According to r2SCAN+rVV10, the (021) W2N3 surface in Cm has a γ_surf of 2.86 J m-2. According to DFT (r2SCAN), the (001) Gd2Co2AlC surface in Immm (remark: on (001), next to Al, Co and Gd) has a DFT-r2SCAN reaction barrier for N2 dissociation from the adsorbed molecular precursor of 1.27 eV, a r2SCAN N2(g) dissociative chemisorption barrier of 0.15 eV, a dissociative chemisorption energy of N2 with fragments on neighbouring sites at the r²SCAN level of -1.28 eV and a transition-state (TS) energy for N2 splitting at the r2SCAN level of 0.155 eV. According to r2SCAN, harmonic, CuHg2AlS4 in I-4 has a lowest Γ-point optical phonon frequency (r2SCAN, negative if imaginary) of 36 cm^-1, an ω_max(Γ) (r2SCAN, no LO-TO splitting) of 430 cm^-1, a r2SCAN minimum phonon frequency ω_min over cell-doubling modes (< 0 if imaginary) of 27 cm^-1, a r2SCAN most negative phonon frequency (0 if no imaginary modes) of 0 cm^-1, a highest r2SCAN phonon frequency of 451 cm^-1 and an average phonon frequency ⟨ω⟩ calculated with r2SCAN of 197 cm^-1. According to DFT (PBEsol), the (001) surface of ZrTaN in P4/nmm has a vacuum work function of 3.06 eV. At the the study of doping limits (r2SCAN, against HSE06's band edges) level, TiSnO4 in Cmmm shows an n-type doping limit below the conduction band minimum of -0.31 eV and a p-type dopability limit above the valence band edge of 1.11 eV. Experiment gives CrO2 (P42/mnm) a formation enthalpy of -599 kJ/mol (298 K, thermochemical tables). At the r2SCAN+U level, CrO2 in Pnma shows an E_form of -2.00 eV per atom. According to DFT (r2SCAN), Ti6NiC4 in C2/m has a calculated bandgap energy of 0.00 eV. At the r2SCAN+rVV10 level, CaZn2Al2 in I4/mmm shows a magnetization M of 0.00 Bohr magnetons per atom. At the r2SCAN+rVV10 level, ordered InSe0.5S2.5 in P1 shows a mass density of 3.61 g cm⁻³, an energy above the convex hull of competing phases of 215 meV/atom and an E_coh of 3.19 eV per atom. At the DD-r2SCANH with spin-orbit coupling level, Cd2GeAs4 in Pnma shows a calculated bandgap energy of 0.66 eV. At the r2SCAN+rVV10 level, Bi7RhSb24S48 in Cm shows an E_form of -0.32 eV per atom. According to hybrid DFT (HSE06), Ag2InBSe4 in I-4 has a calculated minimum direct energy gap of 1.67 eV and a calculated band gap including spin-orbit coupling of 1.55 eV. At the DFT (r2SCAN) level, the (01-18) Zr3TaN4 surface in R-3m shows a r2SCAN molecular adsorption energy of NH3 of -0.92 eV. According to the Wannier-Mott model (on r2SCAN's masses and permittivity), Hf2N2S in P-3m1 (remark: by the Wannier-Mott model) has a calculated binding energy of the exciton associated with the optical gap of 0.07 eV. At the hybrid DFT (HSE06) level, SbSiTe3 in R-3 shows a HSE06 hole complexity factor of 1.2, a minimum effective mass of holes over all directions at the HSE06 level of 0.33 m₀, a HSE06 hole effective mass along the heaviest direction of 0.79 m₀, a smallest HSE06-calculated vertical energy distance from the hole band to the next band near the VB edge of 0.94 eV, an assured p-type complexity factor at the HSE06 level of 1.2 and an assured hole DOS mass m_dh calculated with the HSE06 hybrid functional of 0.60 m₀. According to DFT (r2SCAN), CoZn3 in I4/mmm has a calculated bandgap energy of 0.00 eV.